Simulation summary

According to SevenNet-l3i5 (machine-learned potential), yttrium antimonide in Immm, #71 has a volume of 30.0 Å³ per atom. In experiments on YSb (Fm-3m), the volume is 29.28 Å³/atom (diffraction).
At the PBE level, the (100) surface of RuSeTe in Pmn21 (9.8 Å film) shows an electron affinity of 4.85 eV.
According to PET-MAD-S 1.6 (machine-learned potential), a nanosheet of GaTlSeTe in R3m, #160 (thickness 1 layer) (remark: doubtful: it includes the strain energy of another functional's geometry) has an energy of formation of -0.30 eV per atom.
According to MACE-MPA-0 (machine-learned potential), Ti2CrMo3N6 (titanium chromium molybdenum nitride) in P-31m, #162 has a volume of 9.7 Å³ per atom.
At the r2SCAN+D4 level, a neutral O vacancy (3-fold site) in ZnAu2SiO4 in P-3m1, #164 (32 atoms per supercell, pure elements as reference) (remark: doubtful: it includes the strain energy of another functional's geometry) shows a defect formation energy of 6.83 eV.
At the PET-OMat-S (machine-learned potential) level, the (100) surface of Tl2NiSnTe4 in I-42m (4.2 Å film) shows a surface energy of 0.12 J/m².
According to r²SCAN, a neutral Zn antisite on the Cd site in ZnCdTi2O6 (zinc cadmium titanium oxide) in R3, #146 (40-atom host supercell) has a mean outward shift of the defect site's first shell of neighbours of -0.109 Å and a largest shift of a host atom of 0.154 Å.
According to PBE, the (010) surface of AlB2P2As in Imm2 (6.9 Å film) has a work function of 4.72 eV.
At the PBE level, the (100) facet of ordered NiGe0.5Si0.5 in Pmn2_1, #31 (d_slab = 6.7 Å) shows a density of states within about 0.2 eV of the Fermi level of 0.428 states/eV per atom.
According to r2SCAN+D3(BJ), a nanosheet of gallium(II) sulfide in P-6m2, #187 (thickness 1 layer) has a mean electron mass of 0.52 electron masses.
At the r²SCAN level, the (001) facet of lautite (CuAsS) (d_slab = 5.5 Å) shows a work function of 4.84 eV.
According to PET-MAD-S 1.6 (machine-learned potential), the (11-20) facet of GaCuAsBr in R3m, #160 (d_slab = 4.1 Å) has a surface energy of 0.38 J/m².